DFT results

Q: What does DFT (r2SCAN) give for Am(BF₄)₂ (C2/m)?
A: The americium site moment is 6.46 Bohr magnetons.

Task: estimate the DFT (r2SCAN) result for CoInCrS3 (P21/m).
Answer: In quadrupolar coupling constant C_Q (absolute value) 72.8 MHz, highest-frequency In NQR line 11.4 MHz, Cr-site V_zz 0.59 ×10²¹ V/m², chromium electric field gradient (EFG) asymmetry parameter 0.56, Cr quadrupolar coupling constant C_Q (absolute value) 2.13 MHz and highest-frequency Cr NQR line 1.12 MHz

Q: What does r2SCAN+rVV10 give for AgAu₂PS₄ (I222)?
A: The conduction-band effective mass along a is 0.51 m_0, the electron effective mass along the b axis is 0.60 m_0 and the m_e* along c is 0.61 m_0.

Task: estimate the r2SCAN+rVV10 result for C₁₁H₁₈O₄ (P1̄).
Answer: m_h* (∥ b) 5.5 m_0 and m_h* (6° from a) 18 m_0

Task: estimate the r2SCAN+rVV10 result for Ba₃As₂O (Pbam).
Answer: bulk elastic modulus 41 GPa

Task: estimate the DFT (r2SCAN) result for Y₂MgHfN (P4/mmm).
Answer: σ_abs/V for a small spherical nanoparticle in water at λ = 400–700 nm 17 μm²/μm³ and σ_abs/V for a small spherical nanoparticle in water at λ = 700–1350 nm 6.4 μm²/μm³

Task: estimate the DFT (r2SCAN) result for SrSi (Immm).
Answer: V/N 28 Å3/atom
As measured, SrSi (Cmcm) has a volume of 27.64 Å³/atom (diffraction).

Task: estimate the r2SCAN+U result for CrNb₂O₆ (P4₂/mnm).
Answer: bulk elastic modulus 238 GPa

Task: estimate the hybrid DFT (HSE06) result for CsKGeSe₃ (C2/m).
Answer: calculated min. direct gap 2.53 eV and calculated band gap including spin-orbit coupling 2.38 eV

Task: estimate the r2SCAN+rVV10 result for CsNaTiSe3 (Cmcm).
Answer: electron DOS mass m_de 1.4 m_0, effective density of states at the conduction band edge at 300 K 4.2e+19 cm^-3, energy separation between the two lowest conduction bands 0.57 eV, m_h* 0.96 m_0, effective hole mass for density of states calculations 2.5 m_0 and effective density of states in the valence band at 300 K 9.9e+19 cm^-3

Task: estimate the DFT (r2SCAN) result for the 193Ir Mössbauer spectrum of VRuIrGa (F-43m).
Answer: Ir isomer shift relative to Ir metal 0.03 mm/s and quadrupole splitting ΔE_Q of Ir 0.00 mm/s

Q: What does r2SCAN+rVV10 give for Cu₂GaTe₂Se (Cc)?
A: The shortest Cu–Se bond length is 2.39 Å, the shortest Ga–Se bond length is 2.47 Å and the shortest Cu–Te bond length is 2.52 Å.